Computed values

BeTe2Zn (No. 115)
functional: DSH
calculated band gap Eg: 2.82 eV

Ag2GeS4Sr (No. 23)
functional: optB86b-vdW
calculated band gap Eg: 0.37 eV
experiment: Ag2GeS4Sr (tetragonal Ag2BaGeS4 type, I-42m): band gap 1.73 eV (powder, diffuse reflectance)